DFT results

* GeBi4Te7 (No. 164), -1% (0001) biaxial strain: GFN1-xTB (tight binding) atomic volume 29 Å³/atom
* barium zirconium oxide (No. 140): SevenNet-l3i5 (machine-learned potential) atomic volume 15 Å³/atom [experimental value: BaZrO3 (Pm-3m): volume = 14.73 Å³/atom (diffraction)]
* Mo2Si (I4/mcm): r2SCAN+D3(BJ)+SOC atomic volume 14 Å³/atom
* copper aluminum selenide (No. 156): PET-MAD-S 1.6 (machine-learned potential) atomic volume 22 Å³/atom [experimental value: CuAlSe2 (I-42d): volume = 21.54 Å³/atom (diffraction)]
* NiAuCu2 (No. 160): DFT-r2SCAN atomic volume 13 Å³/atom
* Ca2LaTaO6 (No. 148), +1.6% (0001) biaxial strain: DFT-PBEsol atomic volume 15 Å³/atom
* La3NOSeS (No. 8): DFT-PBEsol atomic volume 23 Å³/atom
* W2N (P63/mmc), -0.8% biaxial strain in the (0001) plane: OFR2 atomic volume 12 Å³/atom
* ZnCd4SeTe4 (No. 44): DFT-HSE06 atomic volume 33 Å³/atom
* In2Al3As5 (No. 166): DFT-r2SCAN atomic volume 20 Å³/atom
* ZrTi2Si6 (No. 21): WC atomic volume 15 Å³/atom
* Nb5Cr (Cmmm), at 5 GPa: r2SCAN+rVV10 atomic volume 16 Å³/atom
* Mn2Pb3Se2Te3 (No. 160): DFT-PBEsol (remark: not the ground state) atomic volume 27 Å³/atom
* VRh (Cmmm): r2SCAN+D3(BJ) atomic volume 13 Å³/atom [experimental value: VRh (P4/mmm): volume = 13.58 Å³/atom (diffraction)]
* Al2CS (No. 115): MS2 atomic volume 15 Å³/atom
* GaB2N2P (No. 156): HSE06+D3(BJ) atomic volume 10 Å³/atom
* NaInSe2 (No. 166): DFT-PBEsol atomic volume 24 Å³/atom [experimental value: volume = 23.79 Å³/atom (diffraction)]
* TaWGe2 (No. 6): PET-OMat-S (machine-learned potential) atomic volume 17 Å³/atom
* ZrTi2Te6 (No. 162): r2SCAN+D3(BJ) atomic volume 28 Å³/atom
* Sc2HfInC (P4/mmm), +1% uniaxial strain along [110]: DFT-HSE06 atomic volume 19 Å³/atom
* ZnCd3SSe2Te (No. 8): Stillinger-Weber (force field) atomic volume 27 Å³/atom
* CsRb2BiF6 (No. 146): DFT-r2SCAN atomic volume 23 Å³/atom
* In2AlGaSe4 (No. 1), +1.6% (001) biaxial strain: DFT-PBEsol atomic volume 26 Å³/atom
* HfZn2Sb (No. 119): MACE-MPA-0 (machine-learned potential) atomic volume 18 Å³/atom